Simulation summary

With PBE, we obtain for Fe₃AlO₆ [R3] a direction-averaged hole mass m_h (harmonic mean) of 1.310 m0 and a largest local magnetic moment (spin contribution) of 3.650 μ_B.
With PBEsol, we obtain for lithium oxide [Fm3̄m] (+1.6% biaxial strain in the (111) plane) (remark: without LO-TO splitting) a maximum zone-center phonon frequency (no LO-TO splitting) of 530 cm^-1. Measurements on unstrained Li2O (antifluorite, Fm-3m) find a highest zone-centre phonon of 520 cm⁻¹ (powder, Raman spectroscopy).
Calculations on Al₂GaInSe₆ [Cm] with PET-MAD-S 1.6+D3(BJ) (machine-learned potential) yield a volume per atom of 27.2 Å³ per atom.
With SevenNet-l3i5 (machine-learned potential), we obtain for sphalerite (zinc sulfide) (-0.8% uniaxial strain along [110]) a volume per atom of 20.2 Å³ per atom. In experiments on unstrained ZnS (F-43m), the volume is 19.78 Å³/atom (diffraction).
Calculations on hexagonal close-packed yttrium (-0.75% uniaxial strain along [11-20]) with r2SCAN yield a lattice parameter along the a axis of 3.685 Å, a lattice constant c of 5.711 Å, a density of 4.419 g/cm³, a mean NN distance of 3.555 Å, a shortest center-to-vertex distance in the Y coordination polyhedron of 3.555 Å and a largest Y–ligand distance in the first coordination shell of 3.685 Å. Measurements on unstrained Y (P63/mmc) find a density of 4.47 g/cm³. Measurements on unstrained Y (hcp, P63/mmc) find a = 3.65, c = 5.73 Å (298 K).
Calculations on NbTaK₂O₆ [Amm2] with PBEsol yield a lattice parameter along the a axis of 3.982 Å, a cell parameter along the b axis of 7.964 Å, a lattice constant c of 8.031 Å, a density of 5.843 g/cm³, a mean NN distance of 2.119 Å and a shortest center-to-vertex distance in the Nb coordination polyhedron of 1.907 Å.
With PBE, we obtain for Ni₂Ir₂SiGe [P3m1] a density of 12.77 g/cm³, a mean NN distance of 2.435 Å, a lattice parameter along the a axis of 4.129 Å, a lattice constant c of 5.308 Å and an avg. 1NN shell distance (Ir site) of 2.696 Å.
With PBEsol, we obtain for LiNaAs₂Se₄ [Cm] a shortest center-to-vertex distance in the As coordination polyhedron of 2.332 Å and a largest As–ligand distance in the first coordination shell of 2.796 Å.
Calculations on Ni4FeRu3 [R-3m] with PBEsol yield a density of states within about 0.2 eV of the Fermi energy of 1.453 states/eV per atom, a spin polarisation in the vicinity of the Fermi level of -16.08 % and a largest local magnetic moment (spin contribution) of 2.570 μ_B.
Calculations on rubidium graphite [Fddd] (+1.2% uniaxial strain along [010]) with r2SCAN yield a largest Rb–ligand distance in the first coordination shell of 3.183 Å and an average transverse strain of -0.137 %.
Calculations on C15 SrPd2 [Fd-3m] (on the lattice of SrRh2) with PBEsol (remark: without LO-TO splitting) yield a maximum zone-center phonon frequency (no LO-TO splitting) of 257 cm^-1.
With r2SCAN, we obtain for C15 Al₂Ca a compression modulus of 60 GPa. In experiments on Al2Ca (Fd-3m), the bulk modulus is 47 GPa.